We ran optB86b-vdW on antimony sulfide bromide (No. 62) and found that its volume is 26.6 Å^3/atom. Experiment gives it a volume of 26.18 Å³/atom (diffraction).